{"compound": "GePtZn2", "space_group": "#194", "method": "PET-OMat-S (machine-learned potential)", "ΔH_f [eV atom⁻¹]": -0.3}
{"compound": "IrMg3Sc4", "space_group": "#123", "method": "vdW-DF-cx", "D(E) averaged from about 0.2 eV below to about 0.2 eV above E_F [states/eV per atom]": 0.926}
{"compound": "B2LuO6Sc", "space_group": "#148", "system": "ε_[0001] = -0.5%, uniaxial", "method": "PET-OMat-S (machine-learned potential)", "volume [Å^3/atom]": 11}
{"compound": "Ba2GaO6V", "space_group": "#225", "method": "r2SCAN", "ΔH_f [eV atom⁻¹]": -2.8}
{"compound": "α-SSn", "space_group": "#62", "method": "HSE06", "computed VBM–CBM gap [eV]": 1.4, "measured": "band gap = 1.07 eV"}
{"compound": "CaMg", "space_group": "#221", "method": "r2SCAN", "D(E) averaged from about 0.2 eV below to about 0.2 eV above E_F [states/eV per atom]": 0.815, "Fermi-surface average of v_F [10⁵ m/s]": 6.328, "direction-averaged Drude plasma frequency [eV]": 6.049, "ρ_0λ averaged over transport directions [10⁻¹⁶ Ω m²]": 10.63}
{"compound": "BaGeRhSi2", "space_group": "#107", "method": "HSE06", "bulk elastic modulus [GPa]": 94}
{"compound": "AsTi", "space_group": "#187", "method": "r2SCAN", "lowest optical phonon frequency at Γ (imaginary shown as negative) [1/cm]": 252.0}
{"compound": "S2Se4VZr2", "space_group": "#156", "method": "LDA", "D(E) averaged from about 0.2 eV below to about 0.2 eV above E_F [states/eV per atom]": 0.379, "spin polarisation of the electronic states near the Fermi level [%]": 51.12, "largest on-site spin moment [Bohr magnetons]": 1.080}
{"compound": "Cs4Mg2SiSn", "space_group": "#38", "method": "r2SCAN", "remark": "without LO-TO splitting", "maximum zone-center phonon frequency (no LO-TO splitting) [1/cm]": 356}
{"compound": "Ag2NiO2Se2Sr2", "space_group": "#139", "method": "PBEsol+SOC", "total magnetic moment per atom [μB per atom]": 0.1}
{"compound": "AlAs5In4", "space_group": "#160", "method": "HSE06", "computed VBM–CBM gap [eV]": 0.7}
{"compound": "HfTa4", "space_group": "#12", "method": "HSE06", "volume [Å^3/atom]": 19}
{"compound": "Cu4InZr", "space_group": "#216", "method": "PBEsol", "volume [Å^3/atom]": 14}
{"compound": "AgAlO2", "space_group": "P63/mmc", "method": "OFR2", "volume [Å^3/atom]": 11, "measured": "volume = 11.09 Å³/atom (diffraction)"}
{"compound": "GeNaO4Sc", "space_group": "#82", "method": "r²SCAN+rVV10", "CBM effective mass [m_0]": 0.56}
{"compound": "Ag2HfLiNaS4", "space_group": "#111", "method": "AM05", "G_VRH [GPa]": 11.62, "VRH-averaged elastic modulus E [GPa]": 30.86, "largest normal-mode wavenumber at the simulation cell's Brillouin-zone center [1/cm]": 409.6, "formation energy referenced to the P-43m phases of NaAg3HfS4 and NaLi3HfS4 [meV per atom]": -5.779, "ν_H": 0.328, "longitudinal wave speed c_L in a polycrystal [km/s]": 3.299}
{"compound": "TiPtAl2", "space_group": "P4/mmm", "method": "PBEsol", "bulk elastic modulus [GPa]": 160}
{"compound": "AgBa3Cu2O6", "space_group": "#12", "method": "MACE-MPA-0 (machine-learned potential)", "G_VRH [GPa]": 46.51, "VRH-averaged elastic modulus E [GPa]": 118.4, "largest normal-mode wavenumber at the simulation cell's Brillouin-zone center [1/cm]": 423.9, "formation energy referenced to the P4/mmm phases of BaCuO2 and BaAgO2 [meV per atom]": -12.78, "ν_H": 0.273, "longitudinal wave speed c_L in a polycrystal [km/s]": 4.862}
{"compound": "MgSc2In", "space_group": "Cmcm", "method": "r²SCAN+rVV10+SOC", "D(E) averaged from about 0.2 eV below to about 0.2 eV above E_F [states/eV per atom]": 0.705}
{"compound": "ScAgCd2", "space_group": "Fm-3m", "system": "on the lattice of ScAgZn2", "method": "PBEsol", "D(E) averaged from about 0.2 eV below to about 0.2 eV above E_F [states/eV per atom]": 0.344, "Fermi-surface average of v_F [10⁵ m/s]": 6.192}
{"compound": "Zn4SeSPo2", "space_group": "I-4", "method": "GAM", "computed VBM–CBM gap [eV]": 0.2}
{"compound": "Al5CuY", "space_group": "#123", "method": "MACE-MPA-0 (machine-learned potential)", "volume [Å^3/atom]": 18}
{"compound": "SrCaLi2P2", "space_group": "P-3m1", "method": "LDA", "remark": "doubtful: it includes the strain energy of another functional's geometry", "ΔH_f [eV atom⁻¹]": -1.1}